Crystal  Space group  Case  Theory  Result  expt.
ZrNbFe₄  No. 216  Nb_Fe⁰, 24-atom simulation cell, with respect to the elemental phases  PBE  energy of formation 0.8 eV  -
Cu₄SnP₁₀  No. 160  Se_P (site 1 of 4), 1 out of 20  r2SCAN  ΔE_sub 1.0 eV  -
HfTiN₂ (010) surface  No. 12  film thickness 4.6 Å  r2SCAN  DOS within ~0.2 eV of EF 0.617 states/eV per atom  -
SbI₃Cl₂F₆  No. 2  -  LDA  atomic volume 20 Å³ per atom  -
fluorite CeO₂  -  -  PBE  a-axis length 5.464 Å; density ρ 7.009 g cm⁻³; nearest-neighbor distance averaged over all atoms 2.366 Å; minimum nearest-neighbour distance 2.366 Å  a = 5.395 Å (CaF2 type), density 7.216 g/cm³ (fluorite, 299 K, X-ray density)
TiBr₃  -  atomically thin sheet  HSE06  highest spin moment of any atom 0.906 μ_B  -
NbSnS2Se2  P3m1  neutral S-on-Sn antisite, 24-atom cell, from the pure elements  PBE+D3(BJ)  energy of formation 2.0 eV  -
ZnSe (110) surface  -  film thickness 6.0 Å  HSE06@PBE  valence band maximum below the vacuum level 6.3 eV  ionisation energy 6.82 eV ((110) face)